compound	symmetry	case	expt.	method	result
Rb2CaH4	I4/mmm	compare: mixture	volume = 21.57 Å³/atom (diffraction)	DFT-PBE	equilibrium volume V0 (GGA-PBE) 21.56 Å3/atom; ΔEf (PBE) -0.324 eV atom⁻¹
tetragonal germanium disulphide	I-42d, #122	-	GeS2 (phase not stated): band gap = 3.4 eV	r2SCAN+rVV10	theoretical bandgap energy 2.82 eV